{"compound": "anatase-type zirconium(IV) oxide", "space_group": "#141", "method": "HSE06", "computed band gap [eV]": 5.55, "measured": "ZrO2 (P21/c): band gap 5.5 eV"}
{"compound": "NaInS2", "space_group": "R-3m", "method": "evGW0", "computed band gap [eV]": 3.42, "measured": "band gap 2.3 eV"}
{"compound": "diantimony trisulfide", "space_group": "#220", "method": "HSE06", "computed band gap [eV]": 2.65, "measured": "Sb2S3 (Pnma): band gap 1.7 eV (0 K)"}
{"compound": "C", "space_group": "Fd-3m", "method": "HSE06", "computed band gap [eV]": 5.32, "measured": "band gap 5.5 eV (diamond)"}
{"compound": "RbCaCl₂F", "space_group": "#123", "method": "HSE06", "computed band gap [eV]": 6.78}
{"compound": "KSrCuMoO₆", "space_group": "#216", "method": "r2SCAN", "computed band gap [eV]": 0.71}
{"compound": "ThOsO₄F₄", "space_group": "#216", "method": "DD-r²SCANH with spin-orbit coupling", "computed band gap [eV]": 7.04}
{"compound": "Re₃Te₄Br", "space_group": "#2", "method": "r²SCAN+rVV10", "computed band gap [eV]": 0.58}
{"compound": "SiB₃O₆", "space_group": "#174", "method": "r2SCAN", "computed band gap [eV]": 6.48}
{"compound": "Ba₂NCl", "space_group": "#166", "method": "HSEsol", "computed band gap [eV]": 1.77}
{"compound": "KBe2H5", "space_group": "C2", "method": "HSE06", "computed band gap [eV]": 5.81}
{"compound": "Lu₂CuPS₂", "space_group": "#12", "method": "HSE06", "computed band gap [eV]": 0.85}
{"compound": "hafnium tungstate", "space_group": "#15", "method": "DD-r²SCANH with spin-orbit coupling", "computed band gap [eV]": 5.97}
{"compound": "Rb₃BP₂", "space_group": "#15", "method": "HSE06", "computed band gap [eV]": 2.35}
{"compound": "bismuth oxyselenide", "space_group": "#139", "method": "vdW-DF-cx", "computed band gap [eV]": 0.46}
{"compound": "SrBe₃O₄", "space_group": "#190", "method": "HSE06", "computed band gap [eV]": 5.72}
{"compound": "Li3TaS4", "space_group": "P2/c", "method": "r2SCAN", "computed band gap [eV]": 1.83}
{"compound": "RbYHgTe₃", "space_group": "#63", "method": "r2SCAN", "computed band gap [eV]": 1.30}
{"compound": "Li₂(IO₃)₂(O₂)", "space_group": "#1", "method": "HSE06", "computed band gap [eV]": 3.88}
{"compound": "TlFeSe2", "space_group": "F222", "method": "HSE06", "computed band gap [eV]": 1.55, "measured": "TlFeSe2 (C2/m): band gap 0.68 eV (electrical conductivity vs temperature)"}
{"compound": "platinic bromide", "space_group": "#13", "method": "HSE06", "computed band gap [eV]": 1.85}
{"compound": "K₂BiScTe₄", "space_group": "#13", "method": "HSE06 with spin-orbit coupling", "computed band gap [eV]": 1.48}
{"compound": "LuIr₂Be₃", "space_group": "#191", "method": "r2SCAN", "computed band gap [eV]": 0.00}
{"compound": "Co2Be7Si2", "space_group": "Pm", "method": "PBE", "computed band gap [eV]": 0.00}
{"compound": "K3TaS4", "space_group": "I-43m", "method": "HSE06", "computed band gap [eV]": 3.48}
{"compound": "HgAuSBr", "space_group": "Pnma", "method": "r²SCAN+rVV10", "computed band gap [eV]": 1.72}
{"compound": "CaPoF₆", "space_group": "#2", "method": "HSE06", "computed band gap [eV]": 6.15}
{"compound": "Ca₃Be₃AsP₃", "space_group": "#186", "method": "HSE06", "computed band gap [eV]": 0.00}
{"compound": "Ni₆B₅", "space_group": "#5", "method": "r2SCAN", "computed band gap [eV]": 0.00}
{"compound": "Mg2ZnN2", "space_group": "P3m1", "method": "HSE06", "computed band gap [eV]": 1.85}
{"compound": "ordered K₀.₈Na₀.₂AlTe₂", "space_group": "#82", "method": "HSEsol", "computed band gap [eV]": 2.92}
{"compound": "Li₃SF", "space_group": "#194", "method": "HSE06", "computed band gap [eV]": 4.93}